Computed values

With BLYP, we obtain for cubic barium rhodium zinc selenide Ba$_{2}$RhZnSe$_{6}$ [Fm-3m, no. 225] a net magnetic moment of 0.23 μB per atom.
With PBEsol+SOC, we obtain for Co2Pt [P-3m1] (+2% biaxial strain in the (0001) plane) a net magnetic moment of 1.24 μB per atom.
With MS1, we obtain for tetragonal Zr$_{2}$Sn$_{2}$FeCo intermetallic [P42$_{1}$2, no. 90] a net magnetic moment of 0.37 μB per atom.
With r2SCAN, we obtain for Zr5Ti3Co2Ag6 [I4mm] (at 2.5 GPa) a net magnetic moment of 0.31 μB per atom.
Calculations on orthorhombic PdCoNi$_{4}$ intermetallic [Pmmm, no. 47] with WC yield a net magnetic moment of 0.80 μB per atom.
With HSE06, we obtain for rhombohedral La$_{2}$MnNiO$_{6}$ a net magnetic moment of 0.50 μB per atom. Measurements on La2MnNiO6 (P21/c) find a saturation moment per atom of 0.424 μB (polycrystal, magnetisation at 5 K and 5 T).
Calculations on trigonal FeCu$_{3}$C$_{6}$N$_{6}$ [P-31m, no. 162] with r2SCAN yield a net magnetic moment of 0.06 μB per atom.
With HSE06, we obtain for monoclinic Mn$_{2}$GeCl$_{6}$ [C2/m, no. 12] (magnetic configuration: parallel) a net magnetic moment of 1.11 μB per atom.
Calculations on tetragonal Zn$_{4}$NiMnGa$_{2}$ intermetallic [P4/mmm, no. 123] with PBEsol+SOC (remark: not the ground state) yield a net magnetic moment of 0.45 μB per atom.
Calculations on cubic BaSrCrSnO$_{6}$ [F-43m, no. 216] (-3% isotropic strain within the (001) plane) with r2SCAN yield a net magnetic moment of 0.20 μB per atom.
With r2SCAN, we obtain for tetragonal HfNiSiAs [P4/nmm, no. 129] a net magnetic moment of 0.11 μB per atom.
With PBEsol, we obtain for orthorhombic zirconium niobium vanadium nitride ZrNbVN$_{3}$ [Imm2, no. 44] ((001) in-plane biaxial strain of -2.4%, no out-of-plane cell relaxation) a net magnetic moment of 0.00 μB per atom.
Calculations on Fe9Al2In [P-3m1] with HSE06 yield a net magnetic moment of 2.15 μB per atom.
Calculations on rhombohedral sodium iron bismuth oxide NaFe$_{2}$BiO$_{6}$ [R3, no. 146] (magnetic moments reversed on every other (0001) plane) with PBEsol yield a net magnetic moment of 0.20 μB per atom.
Calculations on triclinic C$_{8}$H$_{24}$N$_{6}$NiO$_{4}$ [P-1, no. 2] with M08-SO yield a net magnetic moment of 0.05 μB per atom.
With PBEsol, we obtain for orthorhombic TaTi$_{3}$Co$_{12}$ intermetallic [Immm, no. 71] a net magnetic moment of 0.68 μB per atom.
Calculations on cubic manganese mercury selenide MnHg$_{3}$Se$_{4}$ [P-43m, no. 215] (FM ordering) with LDA yield a net magnetic moment of 0.61 μB per atom.
With PBEsol, we obtain for tetragonal Co$_{4}$Pt$_{5}$Ni intermetallic [P4/mmm, no. 123] (external pressure of 1.5 GPa) a net magnetic moment of 0.99 μB per atom.
Calculations on cubic ruthenium silicide Ru$_{11}$Si$_{5}$ [Pm-3m, no. 221] with optB88-vdW yield a net magnetic moment of 0.14 μB per atom.
Calculations on tetragonal calcium manganese antimonide CaMnSb$_{2}$ [P4/nmm, no. 129] (-1.5% isotropic strain within the (001) plane) with HSE06 yield a net magnetic moment of 0.00 μB per atom.
Calculations on orthorhombic Nb$_{2}$WCo$_{5}$ intermetallic [Imm2, no. 44] (with the lattice vectors of Nb$_{2}$WMo$_{5}$) with PBEsol yield a net magnetic moment of 0.66 μB per atom.
With v2-sregTM, we obtain for rhombohedral Si$_{2}$HfVN$_{4}$ [R3m, no. 160] a net magnetic moment of 0.16 μB per atom.
Calculations on rhombohedral MoFeIrPb intermetallic [R3m, no. 160] (with the lattice vectors of MoFeIrGe) with r²SCAN-L yield a net magnetic moment of 0.00 μB per atom.
Calculations on hexagonal GdRhGa intermetallic [P-62m, no. 189] with LDA+U+SOC yield a net magnetic moment of 2.38 μB per atom.
With PBEsol, we obtain for rhombohedral CoRuAl$_{6}$ intermetallic [R3m, no. 160] a net magnetic moment of 0.10 μB per atom.
With LDA, we obtain for monoclinic sodium chromium hydride Na$_{3}$CrH$_{6}$ [C2/m, no. 12] (-0.5% isotropic strain within the (001) plane) a net magnetic moment of 0.30 μB per atom.
With PBEsol, we obtain for rhombohedral calcium ruthenium nickel oxide CaRuNi$_{3}$O$_{8}$ [R-3m, no. 166] (with the lattice vectors of BaRuNi$_{3}$O$_{8}$) a net magnetic moment of 0.14 μB per atom.
Calculations on trigonal zinc iridium fluoride ZnIrF$_{6}$ [P-31c, no. 163] with r2SCAN yield a net magnetic moment of 0.12 μB per atom.
Calculations on tetragonal Np$_{2}$Rh$_{2}$Sn intermetallic [P4/mbm, no. 127] with PBEsol+SOC yield a net magnetic moment of 1.09 μB per atom.
Calculations on cubic RuVCoGa intermetallic [F-43m, no. 216] (with the lattice vectors of RuFeCoGa) with r2SCAN yield a net magnetic moment of 0.25 μB per atom. In the lab, unstrained RuVCoGa (alloy, Pm-3m) shows a saturation moment per atom of 0.21 μB (5 K, VSM magnetisation isotherm up to 40 kOe).
Calculations on rhombohedral nickel silver manganese oxide NiAg$_{2}$Mn$_{2}$O$_{6}$ [R3, no. 146] with SCAN0 yield a net magnetic moment of 0.18 μB per atom.
Calculations on hexagonal Eu$_{2}$Zn$_{2}$SiGe [P-6m2, no. 187] with r2SCAN yield a net magnetic moment of 2.34 μB per atom.